Simulation summary

V2W3C2N3 [P3m1], W-site Mo (Mo_W) (site 3 of 3), on 1 of 12 sublattice sites | DFT (r2SCAN) | substitutional energy -0.21 eV
ZnV2O4 [Fd-3m], Cu substituting for V, 1 in 8 | DFT (PBEsol) (remark: not the ground state) | lattice constant a 8.326 Å | mean dopant–neighbour distance over the 6 closest atoms 2.127 Å | volume change per atom 0.080 %
LiZn2GaSe4 [I-42m], Ga-site Ti (TiGa), on 1 of 4 sublattice sites | r2SCAN+D3(BJ) | substitutional energy -0.48 eV
TiIrSi [P-6m2] | PET-MAD-S 1.6 (machine-learned potential) | B0 178 GPa
RuAgCu2, (11-20) film, about 8 Å thick, with Pt for the outermost Ag | MS1 | E_vac − EF 4.73 eV
Cs2Ga3 (101) [I4/mmm], film 5.8 angstroms in thickness | DFT (PBEsol) | valence band maximum below the vacuum level 1.65 eV
Ta3Mo8 [C2/m], W substituting for Ta (site 2 of 2), 1 in 9 | PET-OMAD-S (machine-learned potential) | substitutional energy 0.42 eV
potassium calcium bromide (10-11) [R-3], film 12.5 angstroms in thickness | hybrid DFT (HSE06) | electron affinity 1.73 eV
NbNiSn [P63/mmc], neutral Ni vacancy, 36-atom cell, from the pure elements | DFT (PBEsol) | formation energy E_f 0.85 eV
ordered GeS0.25Te0.75 [Cm], neutral vacant S site (VS) (site 1 of 2), 32-atom supercell | r2SCAN+rVV10 | theoretical widest DOS gap near the Fermi level EF 0.367 eV | theoretical energy separation between the highest filled and lowest empty states 0.367 eV
Fe5Pt2PdNi2 (110) [P4/mmm], film 7.4 angstroms in thickness | DFT (PBEsol) | magnetic moment 1.69 μ_B/atom
dibarium silicide (010) [Pnma], film 7.9 angstroms in thickness | WC (remark: doubtful: it includes the strain energy of another functional's geometry) | surface energy per unit area 0.69 J/m^2
TiMnCo2 [P4/mmm] | DFT (PBEsol) | N(E) within ~0.4 eV of EF 0.608 states/eV per atom | spin polarization around the Fermi energy -1.51 % | largest on-site spin moment 2.960 μ_B
TlInTiF6 [Cm] | DFT (r2SCAN) | atomic volume 16.4 Å³/atom
In2SiO5 [P-1] | DFT (r2SCAN) | formation enthalpy -2.27 eV/atom
LaVO4 [P21/c], W substituting for V, 1 in 4 | DD-r2SCANH (remark: doubtful) | theoretical widest DOS gap near the Fermi level EF 3.475 eV [experiment: LaVO4 (P21/c): optical gap 3.4 eV (roughly, from a Tauc plot that assumes an indirect gap, at room temperature, by diffuse reflectance, on a polycrystal)]
Ir3S8 [R-3], S-site Cl (ClS) (4-fold site), on 1 of 24 sublattice sites | DFT (r2SCAN) | N(E) within ~0.4 eV of EF 0.142 states/eV per atom
YMnNi4 [F-43m], Y-site Sr (SrY), on 1 of 4 sublattice sites | SOGGA | N(E) within ~0.4 eV of EF 0.851 states/eV per atom | spin polarization around the Fermi energy -34.26 % | net spin magnetization integrated over the cell 22.4 μ_B | largest on-site spin moment 3.832 μ_B
potassium hexachlorotechnetate(IV), (111) thin film, ~11 Å thick | DFT (r2SCAN) | theoretical E_gap 0.00 eV
RuRh2Ga3 [P-3m1], (10-10) surface, 11.0 Å film | DFT (PBEsol) | N(E) within ~0.2 eV of EF 0.462 states/eV per atom
TaTiSi2 (11-20) [R-3m], film 7.1 angstroms in thickness | DFT (r2SCAN) | ⟨dNN⟩ 2.501 Å | z_max − z_min of the slab's atomic positions 5.886 Å | shortest interatomic distance 2.432 Å
ordered HfPtSe2.5Te1.5 [Pm], Se-site As (AsSe) (site 3 of 5), on 1 of 10 sublattice sites | HSE06+D3(BJ) | N(E) within ~0.4 eV of EF 0.154 states/eV per atom
Sc2Se [P-3m1] | DFT (r2SCAN) | N(E) within ~0.4 eV of EF 1.076 states/eV per atom
stannite Cu2HgGeS4 [I-42m], Hg-site Pd (PdHg), on 1 of 4 sublattice sites | SevenNet-l3i5 (machine-learned potential) | substitutional energy 0.20 eV
YMnPdSi2, (100) thin film, ~8 Å thick | DFT (r2SCAN) (remark: doubtful) | E_vac − EF 4.25 eV
HfPd14Ag [P4/mmm], neutral Pd vacancy (site 5 of 5), 32-atom cell | DFT (r2SCAN) | N(E) within ~0.4 eV of EF 1.028 states/eV per atom
Pd2Ge3 (001) [Pnma], film 12.6 angstroms in thickness | DFT (PBEsol) | N(E) within ~0.2 eV of EF 0.338 states/eV per atom
SrPtPd2As [C2/m], Sr-site Ba (BaSr), on 1 of 6 sublattice sites | DFT (PBEsol) | substitutional energy 0.21 eV
ordered Y3Ta0.5Nb0.5O7 [C2/m], neutral native Nb interstitial (Nb_i), 44-atom supercell | DFT (PBEsol) | net spin magnetization integrated over the cell 1 μ_B | largest on-site spin moment 0.362 μ_B
stillwellite-type lead borophosphate, neutral Li interstitial (Li_i), 24-atom supercell | AM05 | theoretical widest DOS gap near the Fermi level EF 3.028 eV | theoretical energy separation between the highest filled and lowest empty states 0.246 eV
VFe4AlSi2 (11-20) [R-3m], film 9.8 angstroms in thickness | DFT (PBEsol) | E_vac − EF 4.91 eV
SrHN [Cmcm], (001) surface, 10.8 Å film | hybrid DFT (HSE06) | valence band maximum below the vacuum level 3.26 eV